Simulation summary

crystal; symmetry; case; experiment; method; remark; result
LiCo3MoO5; C2/c; -; -; harmonic phonons (r2SCAN+U, with PBEsol+U's Born charges); -; "lowest ω_opt(Γ) (r2SCAN+U, < 0 if imaginary) 131 cm-1; r2SCAN+U maximum zone-center phonon frequency without the nonanalytic correction 596 cm-1; r2SCAN+U frequency of the lowest cell-doubling zone-boundary phonon (imaginary modes listed as negative) 67 cm-1; lowest phonon frequency ω_min in r2SCAN+U (negative if imaginary, otherwise set to 0) 0 cm-1; highest r2SCAN+U phonon frequency 636 cm-1; average vibrational frequency from r2SCAN with a Hubbard U correction 313 cm-1"
barium cobalt nickel boride (BaCo6Ni6B6); R-3m; -; -; r2SCAN; -; "calculated density 7.77 g/cm^3; formation energy ΔE_cp relative to the most competing phases 40 meV atom⁻¹; cohesion energy 5.24 eV per atom; DOS at the Fermi level 0.60 per eV per atom"
lithium zinc molybdenum nitride (Li2ZnMo2N4); R-3m; temperature: 300; -; Boltzmann equation in r2SCAN; -; "average κ_L at 300 K (BTE, r2SCAN) 15.30 W m⁻¹ K⁻¹; r2SCAN phonon thermal conductivity κ_ph in the direction of poorest heat conduction at 300 K 3.06 W m⁻¹ K⁻¹; lattice thermal conductivity anisotropy κ_max/κ_min at 300 K (r2SCAN) 7.0; mean phonon Γ/ω (r2SCAN, 300 K) 0.9 %; wave-like tunneling fraction of the lattice thermal conductivity at 300 K from the Boltzmann transport equation with r2SCAN 1 %"
pyrochlore Nd2Pb2O7; -; temperature: 300, mass of: Nd, mass: 300.0; -; Boltzmann equation in r2SCAN, with Nd's mass set to 300; -; "Tr(κ_ph)/3 at T = 300 K from the phonon Boltzmann equation at the r2SCAN level, with one atomic species assigned a different mass 4.98 W m⁻¹ K⁻¹; lattice thermal conductivity along the most conductive direction at 300 K (BTE, r2SCAN, atomic mass of one element changed) 4.98 W m⁻¹ K⁻¹; smallest principal component of the lattice thermal conductivity tensor at 300 K from the Boltzmann transport equation with r²SCAN and a modified mass for one element 4.98 W m⁻¹ K⁻¹; lattice thermal conductivity anisotropy κ_max/κ_min at 300 K with one element's mass changed (BTE, r2SCAN) 1.00; direction-averaged κ_L at 300 K without isotope scattering (r2SCAN phonon BTE, modified atomic mass for one element) 5.00 W m⁻¹ K⁻¹; average phonon linewidth-to-frequency ratio at 300 K from the r2SCAN Boltzmann transport equation with the mass of one element modified 3.5 %"
Y-Pt-In compound YPt2In; Fm-3m; wavelength: 633, thickness: 10; -; PBEsol, for the best-conducting or the mean polarisation; above a zero of ε1 at 2.46 eV that is too damped to count; lowest plasmon energy for the electric field along the most conductive direction or averaged over directions 11.95 eV
mercury zirconium oxide (HgZrO3); R-3c; -; -; r2SCAN; -; net magnetic moment μ 0.00 Bohr magnetons per atom
potassium palladium iridium telluride (K2Pd3IrTe4); P-4m2; wavelength: 633, thickness: 10; -; r2SCAN, for the best-conducting or the mean polarisation; -; lowest plasmon energy for the electric field along the most conductive direction or averaged over directions 1.71 eV
PdBi2; I4/mmm; -; PdBi2 (alpha, monoclinic centrosymmetric, C2/m): electron–phonon coupling constant 0.54 (single crystal, by McMillan's formula, heat capacity with McMillan analysis); linear response in PBEsol; -; λ 0.87
barium zirconium oxide (Ba4ZrO6); R-3c; temperature: 300; -; r2SCAN; -; "r2SCAN-BTE phonon thermal conductivity at 300 K, maximised over all directions 2.63 W m⁻¹ K⁻¹; isotopically pure average lattice thermal conductivity at 300 K (r2SCAN, BTE) 2.05 W m⁻¹ K⁻¹; r2SCAN BTE 4ph share of heat-carrying phonon scattering at T = 300 K 10 %; phonon mean free path at which the normalized cumulative κ_L reaches 0.5 (BTE with r2SCAN, T = 300 K) 11.5 nm"
strontium palladium titanium oxide (Sr2PdTiO6); C2/m; -; -; r2SCAN; -; "high-frequency dielectric constant 7.77; lowest optic-mode frequency ω_opt,min 46 cm-1; highest Γ-point phonon frequency including LO–TO splitting 783 cm-1; maximum principal refractive index n_max 2.80; largest principal Born effective charge of Ti 8.83 e"
alpha-LaS2; -; -; -; an independent-particle absorption spectrum (r2SCAN+rVV10, shifted to HSE06's gap); -; "birefringence (λ = 589 nm) 0.482; index of refraction n for 589 nm light 3.01; theoretical absorption onset relative to the band gap 1.43 eV"
GaSeBr4Cl3; R3m; -; -; r2SCAN+D4; -; "calculated density 3.04 g/cm^3; formation energy ΔE_cp relative to the most competing phases 58 meV atom⁻¹"